Calculated properties

Task: estimate the PET-OMat-S (machine-learned potential) result for Cd7ZnSe8 (space group P3m1, no. 156).
Answer: volume 29.1 Å3/atom

Q: What does PET-OMAD-S (machine-learned potential) give for Ga5AlAs6 (space group Cm)?
A: The volume is 22.8 Å3/atom.

Task: estimate the DFT-PBEsol result for MgCd2ZnO4 (space group P3m1, no. 156).
Answer: volume 14.0 Å3/atom

Task: estimate the DFT-PBE result for CdSnSeTe (space group R3m, no. 160).
Answer: volume 28.2 Å3/atom

Q: What does MEAM (force field) give for MnFe2 (space group P-3m1, no. 164) (under biaxial strain of -1.5% in the (0001) plane)?
A: The volume is 11.8 Å3/atom.

Experiment gives unstrained CuInSe2 (I-42d) a volume of 24.30 Å³/atom (293 K, diffraction).
Q: What does PET-OMat-S+D3(BJ) (machine-learned potential) give for chalcopyrite CuInSe2 (space group I-42d) (+1.5% biaxial strain in the (001) plane)?
A: The volume is 24.5 Å3/atom.

Q: What does DFT-PBEsol give for La2OSe2 (space group P2_1/c, no. 14) (under biaxial strain of +0.8% in the (001) plane)?
A: The volume is 24.1 Å3/atom.

Experimentally, LuPd3 (Pm-3m) has a volume of 16.43 Å³/atom (diffraction).
Task: estimate the SevenNet-0 (machine-learned potential) result for AuCu3-type LuPd3.
Answer: volume 17.1 Å3/atom

Experimentally, TiFe (Pm-3m) has a volume of 13.18 Å³/atom (diffraction).
Q: What does EAM (force field) give for TiFe (space group Pm-3m, no. 221)?
A: The volume is 14.1 Å3/atom.

Q: What does DFT-PBEsol give for InGa2As2Sb (space group P3m1, no. 156) (under biaxial strain of +4.5% in the (0001) plane)?
A: The volume is 28.3 Å3/atom.

Task: estimate the vdW-DF result for PdNiGe2 (space group Pmn2_1, no. 31).
Answer: volume 16.5 Å3/atom

Q: What does MACE-MPA-0 (machine-learned potential) give for ScZnTlC2 (space group P-4m2, no. 115) (at 15 GPa)?
A: The volume is 14.3 Å3/atom.

As measured, Ag3Sb (Pmm2) has a volume of 18.69 Å³/atom (diffraction).
Task: estimate the DFT (LDA) result for dyscrasite (Ag3Sb) (space group Pmm2, no. 25).
Answer: volume 18.6 Å3/atom

Q: What does DFT-PBEsol give for InCu7O4 (space group C2/m) (-3% biaxial strain in the (001) plane)?
A: The volume is 13.7 Å3/atom.

Q: What does PET-OMAD-S (machine-learned potential) give for Ba2BiTaO6 (space group Pmm2, no. 25) (under biaxial strain of +1.5% in the (001) plane)?
A: The volume is 17.4 Å3/atom.

Task: estimate the PET-MAD-S 1.6 (machine-learned potential) result for BZrN2Cl (space group I-4m2, no. 119).
Answer: volume 13.8 Å3/atom

Task: estimate the vdW-DF-cx result for CdZnSnO4 (space group Pmma, no. 51).
Answer: volume 13.2 Å3/atom

Task: estimate the DFT-PBEsol result for LiCdCoF6 (space group P-31c, no. 163) (spin-unpolarized).
Answer: volume 11.4 Å3/atom

Q: What does DFT-r2SCAN give for MoNb2N3 (space group P4/mmm, no. 123)?
A: The volume is 10.6 Å3/atom.

Experimentally, WN2 (R-3m) has a volume of 13.18 Å³/atom (diffraction).
Q: What does DFT-r2SCAN give for tungsten dinitride (space group P6_3/mmc, no. 194)?
A: The volume is 9.5 Å3/atom.

In the lab, unstrained TiN (Fm-3m) shows a volume of 9.51 Å³/atom (diffraction).
Q: What does GFN1-xTB (tight binding) give for rock-salt titanium nitride (space group Fm-3m, no. 225) (under uniaxial strain of +1% in the [110] direction)?
A: The volume is 9.2 Å3/atom.

Q: What does DFT-PBE give for Ti3CN2 (space group P-3m1, no. 164) (under biaxial strain of +0.8% in the (0001) plane)?
A: The volume is 9.9 Å3/atom.

Task: estimate the PET-OMat-S+D3(BJ) (machine-learned potential) result for Cd2HgS3 (space group I-4m2, no. 119).
Answer: volume 25.4 Å3/atom

In the lab, V3Sb (Pm-3n) shows a volume of 14.71 Å³/atom (diffraction).
Task: estimate the PET-OMat-S (machine-learned potential) result for A15 V3Sb.
Answer: volume 15.0 Å3/atom

Q: What does DFT-PBEsol give for Ga2Al2N3Sb (space group Pm, no. 6) (under biaxial strain of -0.75% in the (001) plane)?
A: The volume is 14.5 Å3/atom.

In experiments on FeCo (Pm-3m), the volume is 11.66 Å³/atom (diffraction).
Q: What does DFT-PBEsol give for B2 FeCo (space group Pm-3m)?
A: The volume is 11.0 Å3/atom.

Q: What does MACE-MPA-0 (machine-learned potential) give for Ru4PtCu4Al3 (space group Cm, no. 8) (under biaxial strain of -1% in the (001) plane)?
A: The volume is 13.3 Å3/atom.

In experiments on unstrained NiO (Fm-3m), the volume is 9.11 Å³/atom (diffraction).
Task: estimate the PET-OMat-S (machine-learned potential) result for nickel oxide (space group R-3m, no. 166) (under uniaxial strain of +3% in the [11-20] direction).
Answer: volume 9.5 Å3/atom

Task: estimate the DFT-PBE result for AgInAu2Sn (space group P3m1, no. 156) (under biaxial strain of +2.4% in the (10-10) plane).
Answer: volume 22.8 Å3/atom

Task: estimate the SevenNet-l3i5 (machine-learned potential) result for LiHTa2O6 (space group R3, no. 146).
Answer: volume 11.5 Å3/atom

Measurements on ZnSe (F-43m) find a volume of 22.76 Å³/atom (diffraction).
Q: What does PBE+D3(BJ) give for zinc-blende ZnSe?
A: The volume is 22.5 Å3/atom.

Q: What does DFT-PBEsol give for W3MoSi8 (space group P2/m)?
A: The volume is 13.4 Å3/atom.